First-principles data

GGA-PBEsol gives Li₃InGa (R3m) a formation energy of -0.3 eV atom⁻¹.
PBE+D3 predicts that a sheet of Bi2SSeTe (R3m) (1 layer) (remark: doubtful: it includes the strain energy of another functional's geometry) has a formation energy of -0.3 eV atom⁻¹.
GGA-PBE predicts that W₃MoO₁₂ (P4/mmm) (remark: doubtful: it includes the strain energy of another functional's geometry) has a formation energy of -2.1 eV atom⁻¹.
GGA-PBE gives In2AlGaSn8P4 (P-6m2) a formation energy of 0.1 eV atom⁻¹.
GGA-PBE gives ZnSiN₂ (R3̄m) (remark: doubtful: it includes the strain energy of another functional's geometry) a formation energy of -0.3 eV atom⁻¹.
GGA-PBE predicts that Cd₂HgS₂Se (Cm) (remark: doubtful: it includes the strain energy of another functional's geometry) has a formation energy of -0.5 eV atom⁻¹.
GGA-PBE predicts that BaSi₂ (P6/mmm) (remark: doubtful: it includes the strain energy of another functional's geometry) has a formation energy of -0.3 eV atom⁻¹. When BaSi2 (Pnma) is measured, the formation enthalpy is -36.6 kcal/mol (298 K).
PET-OMAD-S+D3(BJ) (machine-learned potential) predicts that BiSbSe2I2 (Pmc21) has a formation energy of -0.6 eV atom⁻¹.
PET-MAD-S 1.6 (machine-learned potential) predicts that Ag₃AuIn₄N₄I₄ (C2) has a formation energy of 0.1 eV atom⁻¹.
PET-OMAD-S (machine-learned potential) gives Janus SnSSe (P3m1) (remark: doubtful: it includes the strain energy of another functional's geometry) a formation energy of -0.4 eV atom⁻¹.
GGA-PBEsol gives HfSiO₄ (I4₁md) a formation energy of -3.0 eV atom⁻¹. In the lab, HfSiO4 (I41/amd) shows a formation enthalpy of -2050 kJ/mol (powder, 298 K, drop solution calorimetry).
PBE+D3(BJ) predicts that SnGe₂ (C2/m) (remark: doubtful: it includes the strain energy of another functional's geometry) has a formation energy of 0.0 eV atom⁻¹.
PET-OMat-S (machine-learned potential) predicts that K₂Na₄MnCl₈ (I4/mmm) has a formation energy of -1.8 eV atom⁻¹.
r2SCAN+rVV10 predicts that cubic double perovskite Ba₂YNbO₆ has a formation energy of -3.5 eV atom⁻¹.
GGA-PBE predicts that ilmenite TiFeO₃ (R3̄) has a formation energy of -2.2 eV atom⁻¹. In experiments on it, the formation enthalpy is -1235 kJ/mol (trigonal, 298 K).
GGA-PBEsol gives RuIr3Si8 (Cmmm) a formation energy of -0.5 eV atom⁻¹.